Computed values

According to r2SCAN, the titanium antimonide Ti3Sb (space group Cmcm, orthorhombic) has a mean atomic volume of 17.6 Å³/atom. As measured, Ti3Sb (Pm-3n) has a volume of 17.76 Å³/atom (diffraction).
According to r2SCAN, RuCoAg2Al6 intermetallic (space group P3m1, trigonal) has a near-Fermi-level density of states (DOS, window half-width ≈ 0.2 eV) of 0.327 states/eV per atom, a polycrystalline shear modulus in the Voigt-Reuss-Hill approximation of 71.15 GPa, a VRH-averaged elastic modulus E of 180.0 GPa, a C11 of 220.2 GPa, a C12 of 86.13 GPa and a C13 of 71.27 GPa.
According to LDA, ordered Sn0.5Ge0.5 (space group Amm2, orthorhombic) ([100] axis strained uniaxially by -1.5%) (remark: doubtful) has a strain energy per atom of 1.639 meV atom⁻¹.
According to r2SCAN, C10H8I2N2Pt (space group C2/c) (remark: doubtful) has a m_e* of 2.85 m_e.
According to HSE06, neptunium monosulfide (space group Pm-3m, cubic) (remark: doubtful; without LO-TO splitting) has a highest optical phonon frequency at Γ of 186 cm^-1.
According to PBEsol, the sodium plutonium chloride Na2PuCl6 (space group C2/m, monoclinic) has a mean distance between the sodium site and the 5 closest atoms of 2.814 Å.
According to LDA, LiSr4TaNb2O12 (space group I4/mmm, tetragonal) (remark: doubtful: it includes the strain energy of another functional's geometry) has an E_form of -3.18 eV per atom.
At the mBEEF level, zinc-blende cadmium selenide shows a directionally averaged hole effective mass (harmonic mean) of 0.266 m_e. In the lab, CdSe (P63mc) shows a hole mass of 0.6 m_e (density-of-states).
According to LDA, NiGeO2 (space group P1, triclinic) (remark: doubtful: the gap is so narrow that the bands may be crossed or inverted) has a theoretical bandgap of 0.05 eV.
According to PBEsol, the palladium germanide Pd3Ge (space group P63/mmc, hexagonal) has a mean atomic volume of 14.5 Å³/atom.
According to PBEsol+DMFT, BaMoSe3 (space group P63/mmc) (at 4 GPa) has a max. long-lived d moment (PM state) of 1.202 Bohr magnetons, a largest unscreened (instantaneous) d-shell local moment of 2.069 Bohr magnetons and a quasi-particle mass in units of the bare band mass of 2.651.
At the r2SCAN level, Sn6GeSi3 (space group R3m) (-1.5% biaxial strain in the (0001) plane) shows a strain energy per atom of 4.993 meV atom⁻¹ and an average of the two in-plane principal stresses (tension taken as positive) of -1.753 GPa.
At the rVV10 level, Si3H12AlN (space group R3m, rhombohedral) shows an E_form of -0.09 eV per atom.
According to r2SCAN, ordered Ba0.25Sr0.75PtTe (space group C2/m, monoclinic) ([010] axis strained uniaxially by +0.5%) has a theoretical bandgap of 0.00 eV.
At the SCAN+rVV10 level, orthorhombic perovskite strontium zirconate (space group Pnma, orthorhombic) shows a theoretical bandgap of 4.27 eV.
At the HSE06 level, RhSn4 intermetallic (space group P3121, trigonal) (biaxially strained by +2% in the (11-20) plane) shows a near-Fermi-level density of states (DOS, window half-width ≈ 0.4 eV) of 0.260 states/eV per atom, a strain energy per atom of 8.331 meV atom⁻¹ and an average of the two in-plane principal stresses (tension taken as positive) of 2.816 GPa.
According to PBEsol, ordered HfSb0.5As0.25P0.25 (space group P-3m1, trigonal) has an E_form of -0.95 eV per atom.
According to mBJ, SnSi6C7 (space group Imm2, orthorhombic) has a theoretical bandgap of 1.61 eV.
According to r²SCAN+rVV10, ZnSnGePAs (space group P1, triclinic) has a theoretical bandgap of 0.21 eV.
At the PBEsol level, Ti3Pb intermetallic (space group I4/mmm, tetragonal) shows a near-Fermi-level density of states (DOS, window half-width ≈ 0.2 eV) of 1.242 states/eV per atom and a mean Fermi speed of 2.311 10⁵ m/s.
At the GFN1-xTB (tight binding) level, B7NP6 (space group I-4m2, tetragonal) (biaxially strained by -1.5% in the (001) plane) shows a mean atomic volume of 10.8 Å³/atom.
At the LDA level, CeIr3B (space group Pm-3m) (-2.4% biaxial strain in the (001) plane) shows a theoretical bandgap of 0.00 eV.
At the PET-OMat-S (machine-learned potential) level, ordered GeS0.4Se0.2Te0.4 (space group C2/m, monoclinic) (remark: without LO-TO splitting) shows a highest optical phonon frequency at Γ of 176 cm^-1.
According to PET-OMat-S (machine-learned potential), Ru5Pt2Si2Ge2 (space group P3m1, trigonal) has a lowest zone-center optical phonon frequency (negative if imaginary) of 48.80 cm^-1.